{"formula": "LaSc3C", "sg": "#221", "xc": "MACE-MPA-0 (machine-learned potential)", "ΔH_f [eV per atom]": -0.09}
{"formula": "Zr2HfSiS8", "sg": "#25", "case": "in the HfZr2TiS8 lattice", "xc": "SCAN", "density of electronic states g(E) within roughly 0.4 eV on either side of the Fermi level [states/eV per atom]": 0.307}
{"formula": "SnZrTe4", "sg": "#164", "xc": "r²SCAN+rVV10", "theoretical band gap E_g [eV]": 0.00}
{"formula": "TaSbO5", "sg": "#107", "xc": "DFT-PBE", "D_calc [g/cm^3]": 4.829, "avg. NN distance r_NN [Å]": 1.909, "a-axis length [Å]": 5.323, "unit-cell edge length c [Å]": 9.291, "mean distance between the antimony site and the 5 closest atoms [Å]": 1.932}
{"formula": "AlBNAs", "sg": "#187", "xc": "PBE+D3(BJ)", "ΔH_f [eV per atom]": -0.17}
{"formula": "Al3Ga2InN6", "sg": "#8", "case": "+3% strain along [100], no Poisson relaxation", "xc": "DFT-PBEsol", "theoretical min. direct gap [eV]": 2.164}
{"formula": "GaScY2N4", "sg": "#8", "case": "in the Y2ScInN4 lattice", "xc": "DFT (r2SCAN)", "remark": "doubtful: a control may not isolate what it is meant to, or may not be quite as described", "theoretical min. direct gap [eV]": 1.909}
{"formula": "alpha-Mg3Bi2", "sg": "P-3m1", "xc": "BLYP+D3(BJ)", "c44 [GPa]": 20.66, "ν (Hill average)": 0.298, "aggregate compressional wave velocity V_P [km/s]": 3.397, "aggregate shear-wave velocity V_S [km/s]": 1.822, "Debye temperature from elastic wave velocities [K]": 202.3, "expt.": "longitudinal speed of sound 3.12 km/s (polycrystal, resonant ultrasound spectroscopy), transverse speed of sound 1.522 km/s (polycrystal, resonant ultrasound spectroscopy), Debye temperature 175 K (single crystal, calorimetric, T^3 term of low-temperature heat capacity)"}
{"formula": "TiHf2GeO8", "sg": "#8", "case": "(001) biaxial strain, ε = +0.5%", "xc": "DFT (r2SCAN)", "volume per atom [A^3/atom]": 13.0}
{"formula": "PbGe2C", "sg": "P3m1", "xc": "rev-vdW-DF2", "a-axis length [Å]": 3.243, "unit-cell edge length c [Å]": 8.841, "D_calc [g/cm^3]": 7.518, "avg. NN distance r_NN [Å]": 2.215, "d_min(Pb–first shell) [Å]": 2.896, "longest Pb–neighbour distance in the first coordination sphere [Å]": 3.243}
{"formula": "In2Zn3S6", "sg": "#156", "case": "uniaxial strain ε = +0.75% along [1-100]", "xc": "rev-vdW-DF2", "strain energy [meV atom⁻¹]": 0.216, "σ (uniaxial, tension positive) [GPa]": 0.539}
{"formula": "AgLiF2", "sg": "#166", "xc": "DFT-PBEsol", "D_calc [g/cm^3]": 5.413, "avg. NN distance r_NN [Å]": 2.017, "a-axis length [Å]": 2.952, "unit-cell edge length c [Å]": 18.63, "minimum pair distance r_min around Ag sites [Å]": 2.046}
{"formula": "Fe3Co2", "sg": "I4/mmm", "case": "+2.25% biaxial strain in the (001) plane, other dimensions held", "xc": "MEAM (force field)", "strain energy [meV atom⁻¹]": 15.11, "avg. in-plane stress (+ = tension) [GPa]": 8.737}
{"formula": "VScAs2Cl2", "sg": "#6", "xc": "PBE+D3(BJ)", "volume per atom [A^3/atom]": 21.3}
{"formula": "AsVSe2Te2", "sg": "P2/m", "case": "on the lattice of SbVSe2Te2", "xc": "DFT (LDA)", "density of electronic states g(E) within roughly 0.4 eV on either side of the Fermi level [states/eV per atom]": 0.534, "maximum local spin moment [Bohr magnetons]": 0.990}
{"formula": "ZnMgSbI", "sg": "#156", "xc": "DFT-PBEsol", "remark": "without LO-TO splitting", "highest phonon wavenumber at q = 0 (without LO–TO splitting) [cm^-1]": 292}
{"formula": "MnHg2S3", "sg": "I-4m2", "case": "+0.5% biaxial strain in the (100) plane", "xc": "DFT-PBEsol", "maximum local spin moment [Bohr magnetons]": 3.799, "strain energy [meV atom⁻¹]": 0.295, "avg. in-plane stress (+ = tension) [GPa]": 0.407}
{"formula": "Co3IrSi4", "sg": "#146", "case": "under biaxial strain of -3% in the (0001) plane, other dimensions fixed", "xc": "GFN1-xTB (tight binding)", "remark": "without LO-TO splitting", "highest phonon wavenumber at q = 0 (without LO–TO splitting) [cm^-1]": 454}
{"formula": "Sn2NiPdAg4", "sg": "#6", "xc": "SevenNet-0 (machine-learned potential)", "wavenumber of the lowest-lying optical phonon at the Brillouin zone centre (negative if imaginary) [cm^-1]": 51.01}
{"formula": "Mn2SO4F2", "sg": "#15", "xc": "DFT (r2SCAN)", "maximum local spin moment [Bohr magnetons]": 4.630}
{"formula": "zinc-blende Si0.5Ge0.5", "case": "(001) biaxial strain, ε = -1.5%", "xc": "DFT-PBE", "strain energy [meV atom⁻¹]": 4.652, "avg. in-plane stress (+ = tension) [GPa]": -2.297}
{"formula": "ZnCoOTe", "sg": "#160", "case": "(0001) biaxial strain, ε = +1%", "xc": "DFT-PBE", "density of electronic states g(E) within roughly 0.2 eV on either side of the Fermi level [states/eV per atom]": 0.528, "⟨v_F⟩ [10⁵ m/s]": 2.308, "strain energy [meV atom⁻¹]": 1.498, "avg. in-plane stress (+ = tension) [GPa]": 1.444}
{"formula": "tetragonal potassium metaniobate", "case": "uniaxial strain ε = -2.25% along [110]", "xc": "DFT-PBEsol", "remark": "doubtful", "CBM effective mass [m_e]": 0.39}
{"formula": "Y2Si3N4O3", "sg": "P-421m", "xc": "HSE06@PBE", "theoretical min. direct gap [eV]": 4.846}